Computed values

Compound, Symmetry, Case, Theory, Remark, Result, experiment
MnCoNi, P3m1, -3% biaxial strain in the (0001) plane, GGA-PBEsol, -, length of lattice vector a 2.357 angstrom; unit-cell parameter c 6.062 angstrom; mass density 9.821 g cm⁻³; average nearest-neighbor distance 2.357 angstrom; shortest bond length from Co to its first coordination sphere 2.357 angstrom; longest Co bond length in the first coordination shell 2.478 angstrom, -
VNb₂TaO₈, "P2/m, monoclinic", -, GGA-PBE, -, maximum spin magnetic moment on a single atom 0.164 μB, -
RhIrAl₂, "P4/mmm, tetragonal", -, GGA-PBE, -, ΔHf -1.02 eV atom⁻¹, -
Ti₃Co₂Ni₂Si₅, "Pmm2, orthorhombic", -, GGA-PBE, -, longest Ti bond length in the first coordination shell 3.031 angstrom, -
LaSr₄, "R3̄m, rhombohedral", -, LDA, -, calculated E_gap 0.00 eV, -
Fe₂BSb, "P2₁, monoclinic", +2.25% biaxial strain in the (001) plane, GGA-PBE, -, longest Fe bond length in the first coordination shell 2.219 angstrom; strain perpendicular to the (001) plane -2.258 %, -
Nb₅MoN₆, "P6̄m2, hexagonal", -, CHGNet 0.3.0 (machine-learned potential), -, volume 10.7 A^3/atom, -
GaIn₃N₄, "P4̄3m, cubic", -, r²SCAN, -, calculated smallest valence-to-conduction band gap at the same k-point 0.279 eV, -
SbSe₃, "P4/mmm, tetragonal", +1.8% shear strain between [001] and [100], r²SCAN, without LO-TO splitting, top zone-centre optical mode 116 cm^-1, -
BaMnCu9P4, C2/m, -, GGA-PBE, -, net spin moment 0.00 μB per atom, -
TaNbO5, Cmcm, at 4 GPa, GGA-PBE, -, electron effective mass 0.44 m0, -
trigonal Te, P3221, +1.2% uniaxial strain along [0001], HSEsol, -, calculated E_gap 0.47 eV, unstrained Te (P3121): band gap 0.33 eV (298 K)
Li2TaNbO6, R3, -2% biaxial strain in the (0001) plane, GGA-PBE, -, volume 10.5 A^3/atom, -
AuAg3, Cmmm, -, GGA-PBEsol, -, density of states within about 0.2 eV of the Fermi energy 0.276 states/eV per atom, -
Mn4SeTe3, P4mm, -, rev-vdW-DF2, -, maximum spin magnetic moment on a single atom 3.567 μB, -
geikielite (magnesium titanate), -, -, GGA-PBEsol, -, calculated smallest valence-to-conduction band gap at the same k-point 3.624 eV, band gap 3.7 eV (geikielite)
rock-salt GaN, Fm-3m, -, PBE0@PBE, -, calculated E_gap 2.61 eV, GaN (adamantine): band gap 3.4 eV (300 K)
defect chalcopyrite cadmium gallium telluride, -, "+3.6% biaxial strain in the (001) plane, other dimensions held", GGA-PBEsol, -, strain energy per atom 14.08 meV atom⁻¹; mean in-plane normal stress in the tension-positive convention 1.903 GPa, -
In₂PSb, "R3m, rhombohedral", -, PET-OMat-S (machine-learned potential), -, shear modulus (VRH average) 20.62 GPa; polycrystalline Young's modulus (Hill) 53.43 GPa; C11 75.36 GPa; C12 27.68 GPa; C13 24.89 GPa; C33 86.52 GPa, -
AgAlTe2, I-42d, -0.8% biaxial strain in the (001) plane, GGA-PBE, without LO-TO splitting, top zone-centre optical mode 305 cm^-1, -
NbW, "Cmmm, orthorhombic", +1.5% uniaxial strain along [010], r²SCAN, -, volume 16.8 A^3/atom, -
Sr₂HfTiO₆, "P4/mmm, tetragonal", -1.6% biaxial strain in the (001) plane, GGA-PBEsol, -, mean in-plane normal stress in the tension-positive convention -7.147 GPa, -
W₂Ti₂S₃Se₅, "P3m1, trigonal", -, GFN1-xTB (tight binding), -, density of states within about 0.4 eV of the Fermi energy 0.462 states/eV per atom, -
BaCaTi₂O₆, "P4/mmm, tetragonal", +2.25% uniaxial strain along [100], rigid-ion Morse (force field), -, "strain energy per atom 2.733 meV atom⁻¹; σ (uniaxial, tension positive) 3.136 GPa", -
rock-salt silver chloride, "Fm3̄m, cubic", -0.5% biaxial strain in the (001) plane, GGA-PBEsol, -, electron effective mass 0.25 m0, unstrained AgCl (Fm-3m): electron mass 0.302 m_e
ZrWGe, "P3m1, trigonal", -, GGA-PBE, -, mass density 10.16 g cm⁻³; average nearest-neighbor distance 2.651 angstrom; length of lattice vector a 3.357 angstrom; unit-cell parameter c 5.822 angstrom; average Ge-site bond length (6 nearest neighbors) 2.687 angstrom, -
RbAu₄In₂, "I4/mcm, tetragonal", +1.6% uniaxial strain along [001], r²SCAN, doubtful, density of states within about 0.4 eV of the Fermi energy 0.350 states/eV per atom; strain energy per atom 2.223 meV atom⁻¹, -
AlP, R-3m, on the lattice of GaP, PBE+D3(BJ), -, harmonic mean of the directional hole effective masses 0.238 m0, -
Tb₃Al, "Pm3̄m, cubic", +1% uniaxial strain along [111], rSCAN, -, calculated E_gap 0.00 eV, -
Mg₂ZnHgSTe₃, "Pmm2, orthorhombic", -, GGA-PBEsol, -, volume 29.3 A^3/atom, -
Ba₂TiVO₆, "P4/mmm, tetragonal", +1% uniaxial strain along [001], r²SCAN, -, "density of states within about 0.2 eV of the Fermi energy 0.183 states/eV per atom; spin polarisation near the Fermi level 99.97 %; maximum spin magnetic moment on a single atom 1.036 μB; strain energy per atom 0.750 meV atom⁻¹; σ (uniaxial, tension positive) 2.026 GPa", -
Mo₄SeTe₇, "P3m1, trigonal", -, GGA-PBE, doubtful, electron effective mass 0.57 m0, -